Simulation summary

When cubic Na4BrCl3 [Pm-3m, cubic] (+4.5% equibiaxial strain in (001)) is calculated with PET-MAD-S 1.6 (machine-learned potential), the cell volume per atom is 24.8 Å³/atom. We ran PBEsol on cubic PbZrO3 [Pm-3m] and found that its cell volume per atom is 14.2 Å³/atom. In the lab, PbZrO3 (Pbam) shows a volume of 14.25 Å³/atom (300 K, diffraction). When monoclinic K4Sb3Br3 [Cm, monoclinic] is calculated with PET-OMAD-S (machine-learned potential), the cell volume per atom is 35.8 Å³/atom. When orthorhombic WTiO4 (tungsten titanium oxide) [Cmmm, orthorhombic] (-0.75% equibiaxial strain in (001)) is calculated with revPBE, the cell volume per atom is 11.1 Å³/atom. When Ga2AlN3 [Imm2] is calculated with PBEsol, the cell volume per atom is 11.1 Å³/atom. We ran SevenNet-l3i5 (machine-learned potential) on monoclinic GeSi9 [Cm, monoclinic] (6 GPa) and found that its cell volume per atom is 19.5 Å³/atom. When rhombohedral ZrCoGe2Si2 [R3m, rhombohedral] is calculated with PW91, the cell volume per atom is 16.9 Å³/atom. We ran PBE on tetragonal zirconia and found that its cell volume per atom is 11.5 Å³/atom. Experimentally, it has a volume of 11.13 Å³/atom (diffraction). When PbGeSSe [Pmc21] is calculated with PET-OMAD-S (machine-learned potential), the cell volume per atom is 23.6 Å³/atom. We ran LDA on trigonal Al2PAs [P3m1, trigonal] (under uniaxial strain of +1% in the [11-20] direction) and found that its cell volume per atom is 21.2 Å³/atom. We ran revPBE on tetragonal HfTaMo2 intermetallic [P4/mmm, tetragonal] and found that its cell volume per atom is 17.9 Å³/atom. We ran r2SCAN on monoclinic HfZrTa3NbC6 [Cm, monoclinic] (under uniaxial strain of +2.25% in the [001] direction) and found that its cell volume per atom is 11.8 Å³/atom. When Ca2LaRuO6 [R-3] is calculated with r2SCAN, the cell volume per atom is 14.1 Å³/atom. When Ruddlesden-Popper strontium orthostannate [I4/mmm, tetragonal] (-1.2% equibiaxial strain in (100)) is calculated with rigid-ion Morse (force field), the cell volume per atom is 14.8 Å³/atom. We ran rev-vdW-DF2 on trigonal Y2AuAlTe5 (yttrium gold aluminum telluride) [P3m1, trigonal] (+0.8% equibiaxial strain in (10-10)) and found that its cell volume per atom is 30.0 Å³/atom. When monoclinic Ge3Si3N8 [Pm, monoclinic] is calculated with PBEsol, the cell volume per atom is 11.6 Å³/atom. When akimotoite (magnesium metasilicate) [R-3, rhombohedral] (2.5 GPa) is calculated with PBEsol, the cell volume per atom is 8.7 Å³/atom. Experimentally, MgSiO3 (R-3) at ambient pressure has a volume of 8.75 Å³/atom (diffraction). When trigonal InGaAlN3 (indium gallium aluminum nitride) [P3m1, trigonal] is calculated with PBE, the cell volume per atom is 12.9 Å³/atom. When YInSnMoS8 [I-4m2] (at 4.5 GPa) is calculated with PET-MAD-S 1.6 (machine-learned potential), the cell volume per atom is 23.8 Å³/atom. We ran PET-OMAD-S (machine-learned potential) on rhombohedral Hf2CN [R-3m, rhombohedral] and found that its cell volume per atom is 11.8 Å³/atom. We ran PBEsol on trigonal InAlN2 (indium aluminum nitride) [P3m1, trigonal] and found that its cell volume per atom is 12.9 Å³/atom. When rhombohedral AgCrSe2 (silver chromium diselenide) [R3m, rhombohedral] (+0.5% equibiaxial strain in (0001)) is calculated with CHGNet 0.3.0 (machine-learned potential), the cell volume per atom is 21.5 Å³/atom. Measurements on unstrained AgCrSe2 (R3m) find a volume of 20.66 Å³/atom (4 K, diffraction). We ran MACE-MPA-0 (machine-learned potential) on rhombohedral Zr3NbC4 (zirconium niobium carbide) [R-3m, rhombohedral] and found that its cell volume per atom is 12.7 Å³/atom. We ran GFN1-xTB (tight binding) on hexagonal close-packed palladium and found that its cell volume per atom is 15.9 Å³/atom. Experimentally, Pd (Fm-3m) has a volume of 14.75 Å³/atom (diffraction). When monoclinic GaAlS3 (gallium aluminum sulfide) [Cm, monoclinic] is calculated with PBEsol, the cell volume per atom is 18.8 Å³/atom. When orthorhombic SnHfO4 (tin hafnium oxide) [Cmmm, orthorhombic] is calculated with rSCAN, the cell volume per atom is 12.3 Å³/atom. We ran PBEsol on NiAs-type aluminum phosphide [P6_3/mmc, hexagonal] (-0.5% equibiaxial strain in (0001)) and found that its cell volume per atom is 15.8 Å³/atom. We ran PBE on monoclinic Ni4Si3Ge [Pm, monoclinic] (-2.4% equibiaxial strain in (010)) and found that its cell volume per atom is 12.5 Å³/atom. We ran PBE on bcc tantalum and found that its cell volume per atom is 18.3 Å³/atom. Measurements on it find a volume of 18.06 Å³/atom (diffraction). We ran r2SCAN on 312 MAX phase Ti3C2Ge and found that its cell volume per atom is 12.3 Å³/atom. When tetragonal La2AlRuO6 (lanthanum aluminum ruthenium oxide) [P4/mmm, tetragonal] (1.5 GPa) is calculated with PET-MAD-S 1.6 (machine-learned potential), the cell volume per atom is 11.5 Å³/atom. When trigonal Sn3SSe2 [P-3m1, trigonal] is calculated with PBEsol, the cell volume per atom is 22.5 Å³/atom.